Task: estimate the DFT (PBEsol) result for cubic Cd<sub>2</sub>C [Fm-3m].
Answer: wavenumber of the lowest-lying optical phonon at the Brillouin zone centre (negative if imaginary) 143.3 cm-1

Q: What does SCAN give for orthorhombic VSnS<sub>4</sub> [Cmmm] (at the lattice parameters of NbSnS<sub>4</sub>)?
A: The magnetic moment is 0.17 μB per atom.

Q: What does vdW-DF-C09 give for monoclinic Ta<sub>3</sub>VS<sub>10</sub> [Pm]?
A: The directional harmonic mean hole mass ⟨1/m<sub>h</sub>*⟩⁻¹ is 1.313 m0.

Q: What does PBE+D3(BJ) give for hexagonal TaScSe2Te2 [P-6m2] (in the ScVSe2Te2 lattice)?
A: The average nearest-neighbor distance ⟨d<sub>NN</sub>⟩ is 2.714 Å and the mean distance d<sub>avg</sub> of the 6 nearest atoms from the Ta site is 2.789 Å.

Q: What does r2SCAN meta-GGA give for 8H-zinc sulfide ([0001] axis strained uniaxially by +1%)?
A: The theoretical VBM–CBM gap is 2.68 eV.
In the lab, unstrained ZnS (8H, P63mc) shows a band gap of 3.83 eV.

Task: estimate the DFT (PBEsol) result for orthorhombic Al<sub>8</sub>As<sub>7</sub>Bi [Pmm2] (remark: doubtful).
Answer: CBM effective mass 0.29 m0

Q: What does WC+SOC give for cubic perovskite rubidium zinc fluoride [Pm-3m] (+1.5% biaxial strain parallel to (111), zero out-of-plane strain)?
A: The CBM effective mass is 0.41 m0.

Task: estimate the DFT (PBEsol) result for C54 TiSi2 [Fddd] (-2% uniaxial strain along [001]).
Answer: volume per atom 13.7 Å^3/atom
Experimentally, unstrained TiSi2 (Fddd) has a volume of 14.14 Å³/atom (diffraction).

Task: estimate the DFT (PBE) result for IrPtGeSi [Pm] (-3% biaxial strain in the (001) plane).
Answer: density of states within about 0.2 eV of the Fermi energy 0.155 states/eV per atom, strain energy 28.89 meV/atom and average in-plane stress (σ<sub>xx</sub> + σ<sub>yy</sub>)/2 (tensile > 0) -10.10 GPa

Q: What does r2SCAN meta-GGA give for RuCoSi2 [P21] (remark: doubtful: the average over energy may be far from the value at the Fermi level itself, and can even change the other way)?
A: The density of states within about 0.2 eV of the Fermi energy is 0.073 states/eV per atom and the spin polarization near E<sub>F</sub> is 34.78 %.

Task: estimate the DFT (PBE) result for cubic SrGeCrNbO<sub>6</sub> [F-43m] (at the lattice parameters of SrSnCrNbO<sub>6</sub>).
Answer: theoretical VBM–CBM gap 0.53 eV

Task: estimate the DFT-LDA result for rhombohedral LaBiFe<sub>2</sub>O<sub>6</sub> [R3].
Answer: density of states within about 0.2 eV of the Fermi energy 0.574 states/eV per atom, spin polarization near E<sub>F</sub> -49.41 % and maximum site-projected spin moment 3.665 Bohr magnetons

Task: estimate the DFT (PBEsol) result for tetragonal IrPt<sub>2</sub>CuAl<sub>2</sub> [P-4m2].
Answer: volume per atom 16.6 Å^3/atom

Task: estimate the DFT (PBEsol) result for orthorhombic LuYNi<sub>2</sub>In [Amm2] (ε<sub>biax</sub> = +1% in the (100) plane).
Answer: volume per atom 19.3 Å^3/atom

Q: What does DFT-LDA give for TiIn3O6 [R3]?
A: The magnetic moment is 0.00 μB per atom.

Task: estimate the r2SCAN meta-GGA result for orthorhombic CuSeO<sub>4</sub> (copper selenate) [Cmcm].
Answer: maximum site-projected spin moment 0.722 Bohr magnetons
Measurements on CuSeO4 (Pnma) find an ordered moment of 0.9 μB (for Cu, give or take 0.1, at 7.2 K, by neutron diffraction, on a powder).